crystal; symmetry; system; measured; theory; remark; result
Sn2SSe3; P2/m; +2.4% (001) biaxial strain; -; PBE+D3(BJ); -; cell volume per atom 25.3 Å³/atom
Pt4GeSi3; Pm; -; -; SCAN; doubtful: it includes the strain energy of another functional's geometry; enthalpy of formation -0.76 eV per atom
B2 TiRu; Pm-3m; -; volume = 14.42 Å³/atom (diffraction); DFT (PBEsol); -; cell volume per atom 14.1 Å³/atom
HfRuMoN3; I4mm; under 16 GPa; -; r2SCAN+rVV10; -; density of states within about 0.2 eV of the Fermi energy 0.577 states/eV per atom